Within r2SCAN, hexagonal barium bromide in P6̄2m (+1.5% uniaxial strain along [1-100]) is found to have an a-axis length of 8.627 Å, a c lattice constant of 4.861 Å, a crystallographic density Dx of 4.775 g cm⁻³, an average nearest-neighbor distance ⟨dNN⟩ of 3.322 Å, a shortest Br nearest-neighbour distance of 3.227 Å and a longest center-to-vertex distance in the Br coordination polyhedron of 3.930 Å. In experiments on unstrained BaBr2 (orthorhombic, Pnma), the density is 4.781 g/cm³ (298 K).
Within r2SCAN, CaPbHf₂O₆ in Imm2 is found to have an a-axis length of 5.783 Å, a cell length b of 8.055 Å, a c lattice constant of 5.749 Å, a crystallographic density Dx of 8.685 g cm⁻³, an average nearest-neighbor distance ⟨dNN⟩ of 2.152 Å and a shortest Pb nearest-neighbour distance of 2.511 Å.
Within r2SCAN, tetragonal silicon disulfide in I4̄2d is found to have an a-axis length of 5.543 Å, a c lattice constant of 8.696 Å, a crystallographic density Dx of 2.292 g cm⁻³, an average nearest-neighbor distance ⟨dNN⟩ of 2.136 Å, a shortest Si nearest-neighbour distance of 2.136 Å and a longest center-to-vertex distance in the Si coordination polyhedron of 2.136 Å. Experiment gives it a = 5.42, c = 8.718 Å (diffraction). Experiment gives SiS2 (Ibam) a density of 2020 kg/m³, or 2.02 g/cm³ (298 K).
Zr₄PtCu in I422 was studied in r2SCAN, where its a-axis length equals 6.682 Å, its c lattice constant equals 5.280 Å, its crystallographic density Dx equals 8.785 g cm⁻³ and its average nearest-neighbor distance ⟨dNN⟩ equals 2.773 Å.
Ba₄Zn₂As₃P in Cm was studied in HSE06, where its a-axis length equals 15.00 Å, its cell length b equals 6.542 Å, its c lattice constant equals 6.894 Å, its crystallographic density Dx equals 5.140 g cm⁻³, its average nearest-neighbor distance ⟨dNN⟩ equals 2.831 Å and its β (conventional cell) equals 116.7 degrees.
Within r²SCAN+D3(BJ), HfZr₂S₂Se₄ in P3m1 (-1.5% biaxial strain in the (0001) plane) is found to have an a-axis length of 3.679 Å, a c lattice constant of 18.35 Å, a crystallographic density Dx of 5.720 g cm⁻³, an average nearest-neighbor distance ⟨dNN⟩ of 2.614 Å, a shortest Hf nearest-neighbour distance of 2.538 Å and a longest center-to-vertex distance in the Hf coordination polyhedron of 2.665 Å.
MoPt2-type VPt₂ in Immm (-1.5% biaxial strain in the (010) plane) was studied in r2SCAN, where its a-axis length equals 2.679 Å, its cell length b equals 3.862 Å, its c lattice constant equals 8.245 Å, its crystallographic density Dx equals 17.17 g cm⁻³, its average nearest-neighbor distance ⟨dNN⟩ equals 2.674 Å and its shortest V nearest-neighbour distance equals 2.679 Å. When VPt2 (Immm) is measured, a = 2.73, b = 3.8, c = 8.323 Å (diffraction, on the paper's own axes).
Within r2SCAN, CaAuP in Amm2 is found to have an a-axis length of 4.102 Å, a cell length b of 4.212 Å, a c lattice constant of 7.294 Å, a crystallographic density Dx of 7.062 g cm⁻³, an average nearest-neighbor distance ⟨dNN⟩ of 2.681 Å and a mean separation ⟨d⟩ between phosphorus and its 3 closest neighbors of 2.432 Å.
PMCA CZTS (-1.2% biaxial strain in the (001) plane) was studied in r2SCAN, where its a-axis length equals 5.341 Å, its c lattice constant equals 5.504 Å, its crystallographic density Dx equals 4.648 g cm⁻³, its average nearest-neighbor distance ⟨dNN⟩ equals 2.314 Å, its shortest Sn nearest-neighbour distance equals 2.435 Å and its longest center-to-vertex distance in the Sn coordination polyhedron equals 2.435 Å. In the lab, unstrained Cu2ZnSnS4 (tetragonal, I-4) shows a density of 4.61 g/cm³.
Within r2SCAN, Ru₂Pt₃ in R3̄m (+1.6% biaxial strain in the (0001) plane) is found to have an a-axis length of 2.768 Å, a c lattice constant of 33.66 Å, a crystallographic density Dx of 17.56 g cm⁻³, an average nearest-neighbor distance ⟨dNN⟩ of 2.693 Å, a shortest Pt nearest-neighbour distance of 2.758 Å and a longest center-to-vertex distance in the Pt coordination polyhedron of 2.836 Å.
carbon dioxide (CO₂) in C2 (-3% biaxial strain in the (001) plane) was studied in r2SCAN, where its a-axis length equals 5.853 Å, its cell length b equals 9.668 Å, its c lattice constant equals 4.030 Å, its crystallographic density Dx equals 2.782 g cm⁻³, its average nearest-neighbor distance ⟨dNN⟩ equals 1.374 Å and its shortest O nearest-neighbour distance equals 1.361 Å. As measured, unstrained CO2 (solid, Pa-3) has a density of 1.53 g/cm³.
Within r²SCAN+D3(BJ), GaAlSeS in P3m1 is found to have an a-axis length of 3.670 Å, a c lattice constant of 7.943 Å, a crystallographic density Dx of 3.723 g cm⁻³, an average nearest-neighbor distance ⟨dNN⟩ of 2.385 Å and a mean separation ⟨d⟩ between selenium and its 3 closest neighbors of 2.438 Å.